First-principles data

compound, symmetry, system, method, result, measured
LiPbLaCl6, P3, -, r2SCAN+rVV10, total magnetic moment per atom 0.0 μ_B/atom, -
LiBeN, "Pnma, no. 62", -, r2SCAN+rVV10, total magnetic moment per atom 0.0 μ_B/atom, -
Pb2HgBr6, "C2/m, no. 12", -, HSE06 hybrid DFT, calculated E_g 3.0 eV, -
ordered Ba0.5Sr0.5O, "R-3m, no. 166", -, "a calculation of effective masses (r2SCAN on HSE06's structure, without spin-orbit coupling)", average hole effective mass (r2SCAN) 1.46 mₑ; electron density-of-states effective mass 1.49 mₑ; m*_e along the lightest axis 0.65 mₑ; m*_e along the heaviest axis 0.67 mₑ; interband spacing to the next-higher band at the electron band edge 1.41 eV; hole DOS mass 1.77 mₑ, -
KAgO2, "Cmcm, no. 63", temperature: 300, "Boltzmann equation in PET-MAD, on a structure that the potential relaxed and DFT didn't", "relative weight of the Wigner coherence term in κ_lat at 300 K (BTE with an ML interatomic potential) 6 %; 4ph share of the total scattering rate of heat-carrying phonons at 300 K (phonon BTE with an ML potential) 17 %; mean free path above which phonons carry half of the heat at 300 K (Boltzmann transport, machine-learned potential) 7.9 nm", -
KAsS2, "Cc, no. 9", -, HSE06 hybrid DFT, calculated E_g 2.7 eV, -
ThCuSn, "Imm2, no. 44", -, r2SCAN meta-GGA, atomic volume 24 Å³ per atom, -
ThCoP, P-6m2, -, "r2SCAN, from the optical spectrum", intraband plasma energy ħω_p 2.88 eV, -
Tl2Ag2SnTe4, "C222, no. 21", -, r2SCAN+rVV10, crystallographic density D_x 7.14 g cm⁻³; E_hull (compound itself excluded from the hull) 100 meV/atom; cohesive energy 2.87 eV/atom, -
orthorhombic LaTaO4, -, -, DD-r2SCANH with spin-orbit coupling, offset of the lowest direct gap above the band gap computed with DD-r²SCANH 0.08 eV, -
Rb2S3, Cmc21, -, r2SCAN+rVV10, atomic volume 29 Å³ per atom, volume 30.28 Å³/atom (diffraction)
2H epsilon-GaSe, -, -, r2SCAN+D4, smallest separation ΔE_min to the next band for near-edge hole states 1.08 eV; hole effective mass in the lightest direction 0.16 mₑ; largest principal effective mass of holes 1.67 mₑ; energy separation to the next band at the valence band maximum 1.29 eV; abs(E_c↑ − E_c↓) 0.00 eV; abs(E_v↑ − E_v↓) 0.00 eV, "hole mass 1.1 m_e (epsilon (AB stacking), in the basal plane, 85 K, ARPES)"
MgRh4Al3, "P4/mmm, no. 123", -, r2SCAN meta-GGA, crystallographic density D_x 7.92 g cm⁻³; E_hull (compound itself excluded from the hull) 12 meV/atom; cohesive energy 5.33 eV/atom; DOS at the Fermi level 0.17 per eV per atom, -
Hf4CN2S2, P-3m1, -, r2SCAN+rVV10, heat of formation -1.7 eV/atom, -
LuCrSeS, "Cm, no. 8", -, r2SCAN meta-GGA, calculated E_g 0.5 eV, -
Ag2GeS3, "Cmc21, no. 36", -, r2SCAN+rVV10, crystallographic density D_x 4.85 g cm⁻³; E_hull (compound itself excluded from the hull) 7 meV/atom; cohesive energy 3.55 eV/atom, "density 4.82 g/cm³ (orthorhombic, experimental)"